Calculated properties

Formula  Space group  Case  experiment  Theory  Cell volume per atom [Å³/atom]
NbPtGe  Pnma  -  -  DFT (r2SCAN)  16.0
monoclinic CdO$_3$Si  P2$_1$/c  under uniaxial strain of +1% in the [010] direction  unstrained CdO3Si (P21/c): volume = 12.62 Å³/atom (293 K, diffraction)  DFT (r2SCAN)  12.8
trigonal Fe$_3$Pt$_2$Rh  P3m1  -  -  DFT (r2SCAN)  13.8
rutile GeO$_2$  P4$_2$/mnm  under uniaxial strain of +0.5% in the [100] direction  unstrained GeO2 (P42/mnm): volume = 9.26 Å³/atom (diffraction)  PET-OMat-S (machine-learned potential)  9.8